Computed values

crystal & symmetry & system & method & remark & result & experiment \\
\hline
cubanite (CuFe2S3) & Pnma & - & HSEsol & in its own antiferromagnetic order & net spin moment 0.00 μB/atom & - \\
defect chalcopyrite ZnGa$_2$Se$_4$ & I-4, #82 & - & r2SCANh & - & calculated E$_g$ 2.63 eV & band gap 2.2 eV (defect chalcopyrite, 298 K, approximate) \\
forsterite (Mg2SiO4) & Pnma & - & B3LYP & - & enthalpy of formation -3.10 eV atom⁻¹ & formation enthalpy -2176.9 kJ/mol, or -3.2232 eV/atom (single crystal, 298.15 K, HF solution calorimetry) \\
Ba3InS4Cl & I4/mcm & on the r2SCAN+rVV10 structure & LC-ωPBE & - & calculated minimum direct band gap 9.10 eV & - \\
columbite-type NiNb$_2$O$_6$ & - & - & r2SCAN0 & - & μ$_{spin}$(Ni) 1.75 μ_B & - \\
alpha-Al2O3 & R-3c & - & LDA & - & volume per atom 8.3 A^3/atom & volume 8.48 Å³/atom (diffraction) \\
V$_6$O$_{13}$ & C2/m, #12 & - & AM05 & - & μ$_{spin}$(V) 0.57 μ_B; μ$_{spin}$(O) 0.09 μ_B & - \\
akimotoite (MgSiO3) & R-3 & - & rev-vdW-DF2 & - & orientation-averaged shear modulus G 124 GPa; effective isotropic Young modulus Y 307 GPa; orientation-averaged Poisson's ratio 0.240; C$_{11}$ 430 GPa; C$_{12}$ 142 GPa; C$_{13}$ 75.2 GPa & shear modulus 132 GPa (ilmenite structure, 298 K, isotropic average), Poisson's ratio 0.24 (akimotoite), C11 472 GPa (ilmenite, single crystal), C12 168 GPa (ilmenite, single crystal), C13 78 GPa (single crystal, Brillouin spectroscopy at room conditions); MgSiO3 (phase not stated): Young's modulus 90 GPa (ceramic) \\
chalcopyrite ZnSnAs$_2$ & I-42d, #122 & - & optB88-vdW & - & orientation-averaged shear modulus G 30.1 GPa; effective isotropic Young modulus Y 76.3 GPa; orientation-averaged Poisson's ratio 0.265; C$_{11}$ 80.1 GPa; C$_{12}$ 41.4 GPa; C$_{13}$ 40.6 GPa & Young's modulus 98 GPa \\
Ba2InSbSe5 & Cmc21 & - & vdW-DF3-opt2 & - & enthalpy of formation -1.22 eV atom⁻¹ & - \\
6H-B Ba$_3$NiSb$_2$O$_9$ & - & - & revPBE & - & μ$_{spin}$(Ni) 1.49 μ_B & - \\
Cs$_2$HfF$_6$ & P-3m1, #164 & - & HSE06 & - & maximum Gamma-point phonon wavenumber with the LO-TO correction 579 cm^-1 & - \\
Pb$_7$O$_4$(BO$_3$)Br$_3$ & C2/c, #15 & - & optB88-vdW & - & volume per atom 21.9 A^3/atom & volume 21.17 Å³/atom (293 K, diffraction) \\
karrooite (MgTi$_2$O$_5$) & Cmcm, #63 & on the r2SCAN structure & AFQMC & in a supercell of 16 atoms, carried to the infinite crystal by the RPA & volume per atom 11.3 A^3/atom & volume 11.37 Å³/atom (diffraction) \\
ScRh$_3$ & Pm-3m, #221 & - & PBE0 & - & enthalpy of formation -0.78 eV atom⁻¹ & formation enthalpy -207 kJ/mol (give or take 0.015, by direct synthesis calorimetry) \\
Cu$_2$CoSnS$_4$ & I-42m, #121 & - & r2SCAN+D4 & without LO-TO splitting & highest optical phonon frequency at Γ 350 cm^-1 & - \\
CdI2-type FeI$_2$ & - & on the r2SCAN+U+rVV10 structure & GLLB-SC & - & calculated E$_g$ 1.55 eV & - \\
half-Heusler DyNiSb & - & on the r2SCAN structure & r2SCANh & 4f levels left out & calculated E$_g$ 0.69 eV & band gap 0.13 eV (quoted experiment) \\
TiAl3-type TaPd$_3$ & - & - & rVV10 & - & net spin moment 0.00 μB/atom & - \\
Fe$_2$As & P4/nmm, #129 & - & PBE0 & - & net spin moment 2.01 μB/atom & - \\
Al2W3O12 & Pbcn & - & r2SCAN0 & - & volume per atom 15.2 A^3/atom & - \\
Magnéli phase V5O9 & P-1 & - & rev-vdW-DF2 & - & μ$_{spin}$(V) 1.21 μ_B & - \\
danburite (CaSi$_2$B$_2$O$_8$) & - & - & RPBE & - & ε$_s$ 8.3 & static permittivity 6.74 (by parallel-plate capacitance, on a single crystal) \\
Ca$_2$Ge & Pnma, #62 & - & rVV10 & - & calculated minimum direct band gap 0.28 eV & - \\
HoNiSb & F-43m, #216 & - & r2SCAN+D4 & - & a-axis length 6.267 Å & a = 6.262 Å (diffraction) \\
KV$_2$O$_4$(IO$_3$)$_3$ & Ima2, #46 & - & revPBE & - & a-axis length 13.899 Å; b lattice parameter 11.436 Å; lattice parameter c 8.751 Å & a = 14.136, b = 10.201, c = 8.064 Å (293 K, diffraction, on the paper's own axes) \\
rock-salt TmAs & Fm-3m & - & PBEsol & - & a-axis length 5.657 Å & a = 5.719 Å (NaCl structure) \\
gillespite (BaFeSi$_4$O$_{10}$) & - & - & r2SCAN+rVV10 & - & μ$_{spin}$(Fe) 3.42 μ_B & - \\
SbSeI & Pnma & - & BEEF-vdW & - & calculated E$_g$ 1.45 eV & band gap 1.66 eV (indirect) \\
cubic Laves phase LaRh$_2$ & - & - & HSE06 & - & net spin moment 0.06 μB/atom & - \\
beta-Mo$_2$N & - & - & HSE06 & - & μ$_{spin}$(Mo) 0.00 μ_B & - \\
Ni3S4 & Fd-3m & - & OFR2 & - & a-axis length 9.366 Å & a = 9.48 Å \\